DFT results

DFT-r2SCAN predicts that a Ga-for-In substitution (next to 3 As and 1 P) in CuPt-ordered In₂PAs (R3m) (1 in every 14 substituted) has a lattice constant a of 4.225 Å, a lattice constant c of 20.70 Å, a mean distance from the doped site to its 4 nearest neighbours of 2.446 Å and a change in volume per atom of -1.554 %.
HSE06+D3 gives ZrTiS₄ (P1̄) a lattice constant a of 3.531 Å, a lattice constant b of 6.118 Å, a lattice constant c of 6.890 Å, a density of 3.467 g/cm³, a mean distance to the nearest neighbour of 2.446 Å and a mean distance from Zr to its 6 nearest neighbours of 2.535 Å.
DFT-r2SCAN gives a P-for-B substitution in AlB₂ (P6/mmm) (1 in every 48 substituted) a lattice constant a of 3.003 Å, a lattice constant c of 3.327 Å, a mean distance from the doped site to its 3 nearest neighbours of 1.857 Å and a change in volume per atom of 2.503 %.
DFT-HSE06 predicts that Sr2LaTaO6 (P21/c) has a lattice constant a of 5.881 Å, a lattice constant b of 6.058 Å and a lattice constant c of 10.24 Å.
DFT-r2SCAN predicts that an Ir-for-Pd substitution (6-fold site) in Pd₂TlSe₃ (P3̄m1) (1 in every 12 substituted) (remark: doubtful: two programs disagree under PBEsol) has a lattice constant a of 7.447 Å, a lattice constant c of 5.787 Å and a change in volume per atom of -2.267 %.
DFT-r2SCAN predicts that NaAl₁₁N₁₂ (R3) (large pair separation) has a lattice constant a of 10.89 Å, a lattice constant c of 15.16 Å and a shortest distance between the two Na atoms of 4.890 Å.
DFT-r2SCAN gives a Ba-for-Zr substitution (8-fold site) in D88 Zr₅Si₃ (1 in every 20 substituted) a lattice constant a of 8.043 Å, a lattice constant c of 5.671 Å, a mean distance from the doped site to its 8 nearest neighbours of 2.981 Å and a change in volume per atom of 2.953 %.
DFT-r2SCAN gives In substituting for Ni in perovskite KNiF3 (Pm-3m) (1 in 6) a lattice constant a of 4.075 Å, a mean distance from the doped site to its 6 nearest neighbours of 2.114 Å and a change in volume per atom of 6.226 %.
rev-vdW-DF2 predicts that SbS (Cm) has a lattice constant a of 5.516 Å, a lattice constant b of 13.73 Å, a lattice constant c of 3.820 Å, a density of 4.882 g/cm³, a mean distance to the nearest neighbour of 2.578 Å and a mean distance from S to its 2 nearest neighbours of 2.580 Å.
DFT-HSE06 predicts that orthorhombic perovskite BiInO₃ (Pna2₁) has a lattice constant a of 5.940 Å, a lattice constant b of 5.609 Å, a lattice constant c of 8.510 Å, a density of 8.711 g/cm³, a mean distance to the nearest neighbour of 2.143 Å and a shortest distance between two atoms of 2.135 Å. Measurements on BiInO3 (Pna21) find a = 5.955, b = 5.602, c = 8.386 Å (diffraction, on the paper's own axes).
DFT-r2SCAN predicts that AuIn₂Sn₂Sb (R3̄m) has a lattice constant a of 5.425 Å, a lattice constant c of 18.18 Å, a density of 8.448 g/cm³, a mean distance to the nearest neighbour of 2.889 Å and a shortest distance between two atoms of 2.711 Å.
DFT-r2SCAN gives IrCo2Ni (P4/mmm) a lattice constant a of 3.592 Å and a lattice constant c of 3.676 Å.
DFT-r2SCAN gives NbWIrO9 (P3) a lattice constant a of 5.377 Å and a lattice constant c of 6.633 Å.
DFT-r2SCAN predicts that a Se-for-As substitution in In₆AsSb₅ (C2) (1 in every 4 substituted) has a lattice constant a of 6.499 Å, a lattice constant b of 19.49 Å, a lattice constant c of 6.502 Å, a mean distance from the doped site to its 4 nearest neighbours of 2.808 Å and a change in volume per atom of 0.693 %.
DFT-r2SCAN gives cubic ScF₃ a lattice constant a of 4.041 Å, a density of 2.565 g/cm³, a mean distance to the nearest neighbour of 2.021 Å and a mean distance from Sc to its 6 nearest neighbours of 2.021 Å. Experiment gives it a = 4.013 Å (300 K, diffraction) and a density of 2.53 g/cm³ (293 K).
DFT-r2SCAN gives a S-for-Te substitution in stannite Cu₂CdSnTe₄ (12.5% S doping) a lattice constant a of 6.176 Å, a lattice constant c of 12.18 Å, a mean distance from the doped site to its 4 nearest neighbours of 2.438 Å and a change in volume per atom of -4.048 %.
DFT-HSE06 predicts that KZnInCl6 (C2) has a lattice constant a of 6.504 Å, a lattice constant b of 11.27 Å, a lattice constant c of 7.011 Å, a density of 2.792 g/cm³, a mean distance to the nearest neighbour of 2.564 Å and a mean distance from In to its 6 nearest neighbours of 2.528 Å.
DFT-r2SCAN gives Sn2SiGe3 (I-4m2) a lattice constant a of 4.184 Å, a lattice constant c of 17.87 Å, a density of 5.131 g/cm³, a mean distance to the nearest neighbour of 2.542 Å and a shortest distance between two atoms other than H of 2.468 Å.
DFT-r2SCAN predicts that an In-for-Ca substitution in CaHgO₂ (P6₃/mmc) (1 in every 8 substituted) has a lattice constant a of 3.549 Å, a lattice constant c of 12.51 Å, a mean distance from the doped site to its 6 nearest neighbours of 2.222 Å and a change in volume per atom of -1.122 %.
DFT-r2SCAN predicts that PtNi2Cu3Al6 (P4mm) has a lattice constant a of 2.927 Å and a lattice constant c of 17.86 Å.
DFT-r2SCAN gives a Zn-for-Pt substitution (site 1 of 4) in WPt₉In₂ (P4/mmm) (11.1% Zn doping) a lattice constant a of 4.039 Å, a lattice constant c of 11.67 Å, a mean distance from the doped site to its 12 nearest neighbours of 2.737 Å and a change in volume per atom of -0.254 %.
DFT-r2SCAN gives a Tl-for-Al substitution in In₃GaAl₂Sb₆ (P2) (1 in every 4 substituted) a lattice constant a of 6.396 Å, a lattice constant b of 6.414 Å, a lattice constant c of 10.09 Å, a mean distance from the doped site to its 4 nearest neighbours of 2.868 Å and a change in volume per atom of 1.973 %.
r²SCAN+D3(BJ) predicts that an As-for-Te substitution (site 4 of 4) in HfSnS₂Te₂ (P3m1) (1 in every 12 substituted) has a lattice constant a of 3.805 Å, a lattice constant c of 25.48 Å, a mean distance from the doped site to its 3 nearest neighbours of 2.613 Å and a change in volume per atom of -1.144 %.
DFT-r2SCAN predicts that Cd₈S₅Te₃ (Cm) has a lattice constant a of 28.45 Å, a lattice constant b of 4.336 Å and a lattice constant c of 7.498 Å.